We ran DFT (PBE) on GaVC2 [P3m1] (-0.75% uniaxial strain along [0001]) and found that its volume is 12.2 Å³/atom.
We ran rSCAN on zinc-blende CdTe [F-43m] and found that its volume is 35.0 Å³/atom. In the lab, it shows a volume of 34.01 Å³/atom (diffraction).
When KCaPbNbO6 [F-43m, #216] is calculated with MACE-MPA-0 (machine-learned potential), the volume is 14.3 Å³/atom.
When CoNi2Si6 [P-3m1, #164] (+0.75% biaxial strain parallel to (0001)) is calculated with PET-MAD-S 1.6 (machine-learned potential), the volume is 12.8 Å³/atom.